First-principles data

HSE predicts that orthorhombic BaCe2EuO6 in Pmn21 has a formation energy of -3.19 eV per atom.

r²SCAN gives rhombohedral YRh36Sn23 in R3 a formation energy of -0.35 eV per atom.

r2SCAN+rVV10 predicts that tetragonal Pb8Te in I4/mmm has a formation energy of -0.01 eV per atom.

rev-vdW-DF2 gives trigonal Ta3TeI3Br4 in P3m1 a formation energy of -0.66 eV per atom.

r²SCAN gives triclinic Mg4Sn4O11 in P1 a formation energy of -2.17 eV per atom.

PBE0 gives rhombohedral Sc7In8NbF48 in R-3 a formation energy of -3.36 eV per atom.

r2SCAN+rVV10 predicts that Pd13S2 in P-1 has a formation energy of -0.10 eV per atom.

r2SCAN+rVV10 gives orthorhombic Sc5GaTe4 in Cmcm a formation energy of -1.15 eV per atom.

r2SCAN+rVV10 gives cubic BaSr3Ti4O12 in Im-3m a formation energy of -3.51 eV per atom.

r²SCAN predicts that tetragonal Ti5Te4 in I4/m has a formation energy of -0.79 eV per atom.

r2SCAN+rVV10 predicts that trigonal Rb3TlAu6Se5 in P31m has a formation energy of -0.54 eV per atom.

r²SCAN predicts that hexagonal MgV64Si31C32 in P-6m2 has a formation energy of -0.58 eV per atom.

r2SCAN+rVV10 gives triclinic Na4WO5 in P-1 a formation energy of -2.21 eV per atom.

HSE06+D3 predicts that rhombohedral Bi2GeTe4 in R3m has a formation energy of -0.19 eV per atom. Experimentally, Bi2GeTe4 (R-3m) has a formation enthalpy of -149.8 kJ/mol (powder, 298 K, EMF of concentration cells).

r²SCAN predicts that monoclinic Gd7ScNb8O32 in C2 has a formation energy of -3.40 eV per atom.

r2SCAN+rVV10 gives monoclinic Sc4C2Br5 in C2/m a formation energy of -1.49 eV per atom.

r2SCAN+U predicts that ramsdellite-type titanium dioxide (nonmagnetic calculation) has a formation energy of -3.24 eV per atom. When TiO2 (phase not stated) is measured, the formation enthalpy is -939.7 kJ/mol (298.15 K).

r²SCAN predicts that ZrMoN2 in P63/mmc (no spin) has a formation energy of -1.03 eV per atom.

LDA gives tetragonal Y4ZrN5 in I4/m a formation energy of -2.10 eV per atom.

r2SCAN+rVV10 gives tetragonal Cd3Te2Se in I-4m2 a formation energy of -0.57 eV per atom.

r²SCAN predicts that LaTiO2N in I212121 has a formation energy of -2.99 eV per atom.

GGA-PBEsol predicts that orthorhombic zirconium monoboride in Cmcm has a formation energy of -0.73 eV per atom.

HSE predicts that monoclinic YMoN3 in C2/c has a formation energy of -0.94 eV per atom.

r²SCAN gives trigonal PbCu2SiS4 in P3221 a formation energy of -0.58 eV per atom.

r2SCAN+rVV10 gives orthorhombic Sc2SnO in Pnma a formation energy of -1.98 eV per atom.

r²SCAN predicts that tetragonal PdSbO4 in I41md has a formation energy of -1.05 eV per atom.

r2SCAN+rVV10 predicts that hexagonal Zr6NiGa2 in P-62m has a formation energy of -0.45 eV per atom.

r²SCAN predicts that hexagonal Sc2GeN in P63/mmc has a formation energy of -1.44 eV per atom.

r2SCAN+rVV10 gives orthorhombic KLiTe2 in Pnma a formation energy of -0.94 eV per atom.

r2SCANh gives triclinic Li16Tl15MgZn16S32 in P1 a formation energy of -0.96 eV per atom.

PBE0 gives Ca7Zr8Ge(BO3)16 in R3 a formation energy of -2.99 eV per atom.

r²SCAN gives cubic BaGeSi in P213 a formation energy of -0.50 eV per atom.